First-principles data

With EAM (force field), we obtain for Ni4 Ta3 (I4/mmm) (+1.6% biaxial strain in the (110) plane, other dimensions held) (remark: doubtful: it relaxed to a cell whose proportions differ from the given one's by over 8%) a strain energy E_s of 6.605 meV atom⁻¹ and an average in-plane stress (σ_xx + σ_yy)/2 (tensile > 0) of 4.723 GPa.
Calculations on In1 N2 Si1 Ti4 (P-6m2) with v2-sregTM yield a DOS within ~0.2 eV of E_F of 0.523 states/eV per atom.
With WC, we obtain for Ba2SnO2Se2 (P21/m) (remark: doubtful: it includes the strain energy of another functional's geometry) a ΔE_f of -1.84 eV atom⁻¹.
Calculations on scheelite ScVO4 (-0.8% uniaxial strain along [110]) with r²SCAN yield a theoretical electronic band gap of 2.69 eV. Measurements on unstrained ScVO4 (I41/amd) find an optical gap of 3.49 eV (77 K, lowest band of the luminescence excitation spectrum).
With TPSS, we obtain for Ge1 Ir2 Si1 Sr2 (P4mm) a theoretical electronic band gap of 0.00 eV.
With OFR2, we obtain for CuSiF6 (R-3) a net spin moment of 0.12 μB/atom.
With HSE06, we obtain for Mg2 Se5 Zn3 (Imm2) a mean atomic volume of 24.3 Å³/atom.
Calculations on Fe2 Ir5 Ni2 Si1 (P4/mmm) with OFR2 yield a mean atomic volume of 12.4 Å³/atom.
With PBEsol, we obtain for Co1 Ta5 (P4/mmm) a bulk modulus B_0 of 218 GPa.
With HSE06, we obtain for Bi1 Lu1 O4 (P2_1/c) (-1% uniaxial strain along [001]) a mean atomic volume of 13.0 Å³/atom.
Calculations on Ag1 Au3 Sb1 (C2/c) with LDA yield a mean atomic volume of 18.1 Å³/atom.
With GLLB-SC, we obtain for C20H14N4 (P-1) a theoretical minimum direct band gap of 3.098 eV.
Calculations on Pb2CuO2Cl2 (I4/mmm) with r2SCAN+rVV10 yield a DOS within ~0.2 eV of E_F of 0.141 states/eV per atom.
Calculations on Co1 La1 Zn3 (Pm-3m) (at 5 GPa) with PET-OMat-S (machine-learned potential) yield a mean atomic volume of 18.7 Å³/atom.
With HSE06, we obtain for Au3 In1 Sn2 (P6/mmm) a theoretical electronic band gap of 0.00 eV.
Calculations on Co1 Ir3 Ru2 (Amm2) (+2% uniaxial strain along [100], other dimensions held) with PBEsol yield a DOS within ~0.2 eV of E_F of 1.147 states/eV per atom, a spin polarization around the Fermi energy of 4.42 %, a maximum site-projected spin moment of 0.966 μ_B, a strain energy E_s of 10.19 meV atom⁻¹ and a uniaxial stress σ (positive in tension) of 11.98 GPa.